First-principles data

AlMn5 (P4/mmm) | HSE06 (remark: doubtful) | calculated band gap: 0.00 eV
Cl6CsHgIn (P312) | LDA (remark: doubtful) | hole mass (harmonic mean over directions): 3.894 m_e
Ba2F2OSe2V2 (I4/mmm) | GAM (remark: not the ground state; doubtful) | density of states within about 0.2 eV of the Fermi level: 0.506 states/eV per atom
Ga2SiTe (I-42d), +1% uniaxial strain along [001] | PBEsol+D3 | calculated band gap: 0.75 eV
HfO8Sn3 (P2) | HLE16 | mean electronic relative permittivity: 4.033 | long-wavelength refractive index (mean over directions): 2.008
BaHfP2 (R-3m) | r²SCAN (remark: without LO-TO splitting) | top optical phonon: 321 cm-1
CoCu2Ni (P4/mmm) | PBEsol+SOC | net moment: 0.56 μB/atom
Ga2Ni4YZr (P-6m2) | GGA-PBEsol | density of states within about 0.2 eV of the Fermi level: 0.676 states/eV per atom | shear modulus (Hill average): 53.68 GPa | Young's modulus (Hill average): 142.0 GPa | elastic constant C11: 229.7 GPa | elastic constant C12: 118.5 GPa | elastic constant C13: 85.40 GPa
AgAsK2 (Cmcm) | GGA-PBEsol (remark: doubtful) | mean electronic relative permittivity: 7.189 | long-wavelength refractive index (mean over directions): 2.681
CdK2S4Th (P2/m) | r²SCAN+D4 | energy of formation: -1.70 eV/atom
10H-CSi (P3m1), at 4 GPa | r²SCAN (remark: without LO-TO splitting) | top optical phonon: 983 cm-1; vs observed: CSi (3-layer polytype, F-43m) at ambient pressure: highest zone-centre phonon = 795 cm⁻¹ (Raman)
Cd3ZnSeTe3 (Pmm2) | r²SCAN | energy of formation: -0.61 eV/atom